Calculated properties

According to TPSS, trigonal Ni3In2 in P-3m1, trigonal (lattice fixed to that of Au3In2) has a mean density of states in a window of roughly ±0.2 eV centred on EF of 0.944 states/eV per atom, a spin polarization P close to the Fermi level of -33.92 % and a largest single-site spin moment (m_max) of 0.623 μB.
At the r2SCAN level, CaB6 in Pm-3m shows a V/N of 10 Å^3/atom. Experiment gives it a volume of 10.21 Å³/atom (diffraction).
At the r2SCAN level, Ag2HgSnSe3Te in Cm shows a V/N of 30 Å^3/atom.
At the RPA@r2SCAN level, trigonal InAlNSb in P3m1, trigonal shows an E_f of -0.1 eV/atom.